First-principles data

[r2SCAN+D3(BJ)] SnPt₂S₆ [P3̄1m, No. 162], 2D slab, 1 layer: electron affinity χ = 4.43 eV
[PBE+D3(BJ)] TaVO5 [P21/m], sheet, 2 layers: valence band maximum below the vacuum level = 8.56 eV
[PBEsol] Ga₂AlP₂As [Imm2, No. 44]: bulk modulus B0 = 80 GPa
[r²SCAN] zinc germanium nitride (ZnGeN₂) [R3̄m, No. 166], neutral vacant N site (Va(N)), 28-atom cell: average outward movement of the atoms coordinating the defect site = -0.060 angstrom, largest host-atom relaxation distance = 0.219 angstrom
[r²SCAN] Ba₂GeSe₂Te₂ [P2₁/m, No. 11]: mean atomic volume = 34.7 Å3/atom; vs experiment: volume 33.13 Å³/atom (diffraction)
[SevenNet-l3i5 (machine-learned potential)] Ca₆As₂I₃Br₃ [P4̄m2, No. 115]: E_form = -1.66 eV per atom
[PBEsol] α-lithium gallate, (112̄0) slab, 4.4 Å film: surface energy = 1.72 J/m2
[r²SCAN] fcc titanium: N(E) within ~0.2 eV of EF = 1.493 states/eV per atom, Fermi-surface average of vF = 3.700 10⁵ m/s
[r²SCAN] CaCu5-type lanthanum pentanickel, Pt at the Ni position (Pt(Ni)) (8-fold site), 1 in 30: N(E) within ~0.4 eV of EF = 0.805 states/eV per atom, spin polarization near the Fermi level = -51.56 %, net spin magnetisation per cell = 10.7 μ_B, max. atomic spin moment ms = 0.516 μ_B
[PBE] Co2TaNb5S12 [P321] (remark: doubtful: it includes the strain energy of another functional's geometry): E_mix (ref. CoTa₃S₆ and CoNb₃S₆, both P6322) = 1.165 meV atom⁻¹
[PBEsol+D3] Ga₆AsP₄N [P1, No. 1]: theoretical energy gap = 0.18 eV
[PET-OMat-S (machine-learned potential)] NaZnH3 [Pm-3m]: mean atomic volume = 10.0 Å3/atom
[PBEsol] In₃P₂As [P3̄m1, No. 164], Se at the P position (Se(P)), 1 in 8: substitution energy = -1.03 eV
[HSE06@PBE] C [Fd-3m]: theoretical energy gap = 5.27 eV; vs experiment: band gap 5.5 eV (diamond, bulk)
[PBE] Rb₂IrF₆ [P3̄m1, No. 164], neutral Ir self-interstitial (Irᵢ), 27-atom cell (remark: doubtful): N(E) within ~0.4 eV of EF = 0.330 states/eV per atom, spin polarization near the Fermi level = -52.21 %
[SCAN] Sr₂ZrSnO₆ [I4/m, No. 87]: CBM effective mass = 0.53 mₑ
[PBE] SnGeSi₂O₈ [C2, No. 5]: reciprocal of the direction-averaged inverse hole effective mass = 3.720 mₑ, Hill shear modulus = 22.82 GPa, E_VRH = 46.66 GPa, highest Γ-point phonon frequency of the simulation cell = 1056 cm-1, E_mix (ref. GeSiO₄ and SnSiO₄, both C2221) = 1.384 meV atom⁻¹
[LDA] rock salt titanium nitride [Fm3̄m, No. 225], (001) slab, 6.3 Å film: mean nearest-neighbor separation = 2.029 angstrom, height difference between the highest and lowest nuclei in the film = 4.298 angstrom, shortest interatomic distance = 1.964 angstrom
[LDA+U] beta-copper(I) chloride, (101̄0) slab, 6.6 Å film: theoretical energy gap = 2.25 eV; vs experiment: bulk CuCl (zincblende, F-43m): band gap 3.4 eV
[PBE+D3] GeSi₂N₄ [Imma, No. 74], O at the N position (O(N)) (next to 1 Ge and 3 Si), 1 in 16 (remark: doubtful: it includes the strain energy of another functional's geometry): substitution energy = -0.72 eV
[revPBE] δ-cesium lead iodide [Pnma, No. 62], (010) slab, 4.8 Å film: electron affinity χ = 2.53 eV
[PBE] HfZr₂TiSi₄ [Pm, No. 6]: N(E) within ~0.4 eV of EF = 0.348 states/eV per atom
[LDA] Mg2LaNi [Cmcm], (001) surface, 4.1 Å film: E_vac − EF = 3.39 eV
[PBE] CoFe [Imma, No. 74], (001) slab, 15.9 Å film: N(E) within ~0.2 eV of EF = 0.767 states/eV per atom, spin polarization near the Fermi level = -56.81 %, max. atomic spin moment ms = 2.815 μ_B
[RPBE] MoCoSi [F-43m], (110) surface, 5.8 Å film: magnetic moment per atom = 0.00 Bohr magnetons per atom
[PBE] Al₂SbAs [P4̄m2, No. 115]: highest Γ-point phonon frequency of the simulation cell = 359.9 cm-1, E_mix (ref. AlSb and AlAs, both F4̄3m) = 34.47 meV atom⁻¹
[PBEsol] MgBeO2 [P3m1], (11-20) surface, 13.5 Å film: valence band maximum below the vacuum level = 5.20 eV
[r²SCAN] Sr₂ZrTiO₆ [Fm3̄m, No. 225]: E_form = -3.51 eV per atom
[r²SCAN] GaAlN₂ [P3m1, No. 156], C at the N position (C(N)) (next to 3 Al and 1 Ga), 1 in 18 (remark: doubtful: it includes the strain energy of another functional's geometry): substitution energy = 4.80 eV
[SCAN] wurtzite aluminum nitride [P6₃mc, No. 186], neutral antisite N on the Al sublattice (N(Al)), 36-atom cell, Al-rich (remark: doubtful: it includes the strain energy of another functional's geometry): formation enthalpy = 13.88 eV
[PBE] HfNbO4 [Pmmn], (100) surface, 7.1 Å film (remark: doubtful: the gap is so narrow that the bands may be crossed or inverted): theoretical Eg (direct) = 0.089 eV
[PBEsol] GaAl₃As₃Bi [R3m, No. 160], neutral vacant Al site (Va(Al)) (next to 1 As and 3 Bi), 32-atom cell: max. atomic spin moment ms = 0.081 μ_B